At the DFT-r2SCAN level, SrMo2SnAs6 (P-1) shows an atomic volume of 21.5 A^3/atom.
At the DFT-r2SCAN level, FeWSi$_{2}$ (P$\bar{6}$m2, hexagonal) shows a calculated E$_{g}$ of 0.00 eV.
According to r2SCAN+rVV10, ZnY$_{2}$SrO$_{5}$ (P2$_{1}$/m, monoclinic) has a density ρ of 5.33 g cm⁻³, an energy above the lowest-energy combination of other phases of 39 meV/atom and a cohesive energy of 6.15 eV/atom.
According to r2SCAN+rVV10, TiCsF$_{5}$ (Pnma, orthorhombic) has a modulus of elasticity in shear of 10 GPa and a modulus of elasticity in tension of 27 GPa.
At the r2SCAN+rVV10 level, CdSrI$_{4}$(100) surface (Cmcm, orthorhombic) shows an E$_{surf}$ of 0.19 J/m2.
According to PET-MAD, harmonic, on a structure that the potential relaxed and DFT didn't, gallium (Ga) (R$\bar{3}$m, rhombohedral) has a frequency of the softest zone-centre optic mode with a machine-learning interatomic potential (negative when imaginary) of 110 cm⁻¹, a maximum phonon frequency at Γ from a machine-learned interatomic potential (no NAC) of 182 cm⁻¹, a minimum phonon frequency over cell-doubling q-points with a machine-learned interatomic potential (negative values denote imaginary frequencies) of 24 cm⁻¹, a wavenumber of the largest imaginary mode from a machine-learned force field (written as negative, 0 if absent) of 0 cm⁻¹, a highest phonon frequency from a machine-learned interatomic potential of 201 cm⁻¹ and a first moment of the normalised phonon DOS from a machine-learned potential of 119 cm⁻¹. As measured, Ga (Cmce) has a highest zone-centre phonon of 246 cm⁻¹ (Raman scattering).
At the DFT-HSE06 level, RuY$_{3}$GdI$_{5}$ (P4$_{2}$/nnm, tetragonal) shows a calculated E$_{g}$ of 0.54 eV.
According to DFT-r2SCAN, calcium zirconium borate (CaZr(BO$_{3}$)$_{2}$) (R$\bar{3}$, rhombohedral) has a formation enthalpy of -3.17 eV/atom.